| crystal | symmetry | method | calculated energy gap [eV] | measured |
|---|---|---|---|---|
| InGa3BiSb3 | No. 160 | HSE | 0.00 | - |
| Ca5Si3 | No. 140 | r²SCAN | 0.00 | - |
| WSeBr4 | P-1 | HSE | 1.95 | - |
| LiBeBO3 | P-1 | an optimally tuned hybrid | 10.26 | - |
| IrTe6Cl3 | No. 167 | HSE | 1.70 | - |
| CuInP2Se6 (CIPSe) | No. 163 | HSE | 1.30 | - |
| (SOCl2)(POCl3) | No. 4 | r²SCAN+D4 | 4.05 | - |
| Rb2NbSCl5 | No. 107 | r²SCANh | 2.86 | - |
| K6S5 | P31m | HSEsol | 2.69 | - |
| Tl2AlF5 | No. 123 | HSE | 4.83 | - |
| TcAsP3 | No. 2 | HSE | 1.18 | - |
| NaSr2OsO6 | No. 14 | HSE | 1.11 | - |
| LiSrSF | No. 129 | HSEsol | 4.60 | - |
| CoF3 (cobalt trifluoride) | No. 72 | r²SCAN+U | 2.47 | - |
| Li2ZrN2 (lithium zirconium nitride) | No. 164 | an optimally tuned hybrid with spin-orbit coupling | 2.78 | - |
| MgCdTe2 | No. 160 | HSE | 2.16 | - |
| LiCaBO3 (lithium calcium borate) | No. 2 | r²SCAN | 5.37 | - |
| Bi2O3 (bismuth oxide) | No. 137 | GGA-PBE | 1.41 | Bi2O3 (tetragonal): band gap 2.78 eV |
| K2BaHf2S6 | No. 12 | r²SCAN | 2.70 | - |
| Pd3Bi | No. 221 | r²SCAN | 0.00 | - |
| Zn4MnN4F | No. 82 | HSE | 1.91 | - |
| LiCaAlF6 (LiCAF) | No. 149 | HSE | 10.09 | LiCaAlF6 (P-31c): optical gap 11.07 eV (VUV absorption edge at 112 nm) |
| Ta2O5 (tantalum pentoxide) | No. 47 | HSE | 1.41 | Ta2O5 (phase not stated): band gap 4.2 eV (300 K) |
| MnVO4 | P21/c | r²SCAN+U | 0.00 | - |
| N3I | P21/m | HSE | 2.98 | - |
| EuAg | No. 62 | GGA-PBE | 0.00 | - |
| baryte (barium sulfate) | - | DD-RSH-CAM with spin-orbit coupling | 10.65 | - |
| LiNiSi2 | No. 225 | GGA-PBE | 0.00 | - |
| AgCd2InSe4 | No. 82 | HSE | 1.15 | - |
| cesium silver bismuth chloride double perovskite | - | r²SCAN+rVV10 | 2.13 | band gap 2.77 eV (elpasolite (double perovskite), powder, indirect) |
| Co3FeO4(OH)4 | No. 8 | r²SCAN | 0.99 | - |
| Cs3ScF6 (cesium hexafluoroscandate) | No. 167 | HSE | 8.19 | - |